Calculated properties

## Sr4As2HBr (space group R-3m)
LDA (VWN) results
calculated smallest direct gap: 1.401 eV

## BaAg2TiF8 (space group #10), at 4 GPa
mBJ results
calculated smallest direct gap: 1.781 eV

## cristobalite-type PNO (space group #24), -1% biaxial strain in the (010) plane
HSEsol results
calculated smallest direct gap: 7.149 eV

## Na2HgTe2 (space group #139)
GW (G0W0@PBEsol) results
calculated smallest direct gap: 2.505 eV
median energy of the optical transitions: 5.588 eV

## CaZnSi2N4 (space group #82)
GW (G0W0@HSE06) results
calculated smallest direct gap: 4.981 eV

## moganite (SiO2) (space group C2/c), +0.5% biaxial strain in the (010) plane
HSE results
calculated smallest direct gap: 7.928 eV
experimental value: unstrained SiO2 (P42/mnm): optical gap = 8.75 eV (single crystal, 290 K, optical absorption threshold)

## Na2CaSbH (space group #123)
SCAN results
calculated smallest direct gap: 1.752 eV

## ScAgS2 (space group P3m1)
TPSSh results
calculated smallest direct gap: 2.766 eV

## In2Al2P3As (space group #115)
B3LYP results
calculated smallest direct gap: 2.401 eV

## CuAuCdGeS3Te (space group #1), at 1 GPa
HSEsol results
calculated smallest direct gap: 0.843 eV

## AlN (space group #136), -2% biaxial strain in the (110) plane
DFT-LDA results
calculated smallest direct gap: 4.356 eV
experimental value: AlN (F-43m): smallest direct gap = 5.93 eV (film, spectroscopic ellipsometry)

## Zn2SnGeO6 (space group #146)
DD-r2SCANH+SOC results
calculated smallest direct gap: 5.042 eV

## Li2InGaSe4 (space group I-4), +3% uniaxial strain along [001]
GGA-PBEsol results
calculated smallest direct gap: 1.839 eV

## Li2HgBr2I2 (space group P1)
evGW@r2SCAN results
calculated smallest direct gap: 4.963 eV

## MgCd2S2Te (space group P3m1), at 1.5 GPa
HISS results
calculated smallest direct gap: 1.354 eV

## ordered Sn0.25Si0.75 (space group #12)
r²SCAN results
calculated smallest direct gap: 0.490 eV